First-principles data

Calculations on Zr4GaP (zirconium gallium phosphide) [P4/mcc] with r2SCAN yield a compression modulus of 126 GPa.

Calculations on Y6Mg5Sn intermetallic [Cmmm] with r2SCAN yield a compression modulus of 48 GPa.

With r2SCAN, we obtain for β-AlBaF5 a compression modulus of 52 GPa.

Calculations on V6Mo5Sb [Immm] with r2SCAN yield a compression modulus of 222 GPa.

With r2SCAN, we obtain for Ti4N3 (titanium nitride) [I4/mmm] a compression modulus of 247 GPa.

With r2SCAN+rVV10, we obtain for MoTe2 (molybdenum telluride) [Pmn21] a compression modulus of 40 GPa. Experiment gives MoTe2 (P63/mmc) a bulk modulus of 39.4 GPa (by x-ray diffraction under pressure, on a powder).

Calculations on RhGe13Si17P [Pm] with r2SCAN yield a compression modulus of 88 GPa.

With r2SCAN+rVV10, we obtain for C8H13N3O5 [P21] a compression modulus of 12 GPa.

Calculations on Mg3Pt5 intermetallic [Cmmm] with r2SCAN yield a compression modulus of 169 GPa.

With r2SCAN+rVV10, we obtain for 1T-PdSe2 [P-3m1] a compression modulus of 63 GPa.

Calculations on Y2CoPt3Ga4 [P-4m2] with r2SCAN yield a compression modulus of 127 GPa.

With r2SCAN+rVV10, we obtain for Ca3Pt intermetallic [Cmcm] a compression modulus of 30 GPa.

With r2SCAN, we obtain for La2Ru2Sn2C (lanthanum ruthenium tin carbide) [C2/m] a compression modulus of 89 GPa.

With r2SCAN, we obtain for SrCuIrO6 (strontium copper iridium oxide) [C2] a compression modulus of 87 GPa.

With r2SCAN, we obtain for Sc2SnAs (scandium tin arsenide) [Cmcm] a compression modulus of 81 GPa.

With r2SCAN, we obtain for MgCu2SbS4 [I-42m] a compression modulus of 66 GPa.

With r2SCAN, we obtain for YbIn2S4 (ytterbium indium sulfide) [Cccm] a compression modulus of 43 GPa.

With r2SCAN+rVV10, we obtain for InO2F4 [C2/m] a compression modulus of 76 GPa.

With r2SCAN, we obtain for Zr3Co2Al5 intermetallic [P4/mbm] a compression modulus of 136 GPa.

Calculations on Mg8Ni2Pd intermetallic [C2/m] with r2SCAN yield a compression modulus of 54 GPa.

With r2SCAN, we obtain for Mg14ZrZn intermetallic [P-6m2] a compression modulus of 45 GPa.

Calculations on Ca2InGa6 intermetallic [P-3m1] with r2SCAN yield a compression modulus of 57 GPa.

Calculations on IrPtGe2 (iridium platinum germanide) [Pmc21] with r2SCAN yield a compression modulus of 178 GPa.

With r2SCAN, we obtain for Mg2TaPt3Sb3 (magnesium tantalum platinum antimonide) [Cc] a compression modulus of 122 GPa.